Calculated properties

[GLLB-SC] Ga₂S₃ (space group Cm), uniaxial [001] strain of +0.8% (remark: doubtful): harmonic mean of the directional hole effective masses = 1.189 mₑ
[r2SCAN meta-GGA] Sr₂Y₂O₅ (space group P4/mmm), using the Sr₂Sc₂O₅ cell parameters (remark: doubtful): harmonic mean of the directional hole effective masses = 1.176 mₑ
[DFT (PBEsol)] Eu₂CuAu₃Ge₄ (space group C222): calculated bandgap = 0.00 eV
[DFT (PBEsol)] NbV₂Si (space group Ama2): calculated bandgap = 0.00 eV
[HSE06 hybrid DFT] ZnP₂ (space group Pna2₁), under 5 GPa pressure: volume per atom = 18.8 Å³/atom [measured: ZnP2 (P41212) at ambient pressure: volume = 19.99 Å³/atom (diffraction)]
[r2SCAN+D3(BJ)-ATM] C₅H₄I₂OS₂ (space group C2/c): CBM effective mass = 1.02 mₑ
[EV93] La₃VSb₅ (space group P6₃/mcm) (remark: doubtful): electronic density of states near the Fermi level (within about 0.4 eV) = 0.567 states/eV per atom
[DFT-LDA] AlB4Sb3As2 (space group R3m) (remark: doubtful: it includes the strain energy of another functional's geometry): enthalpy of formation = 0.34 eV/atom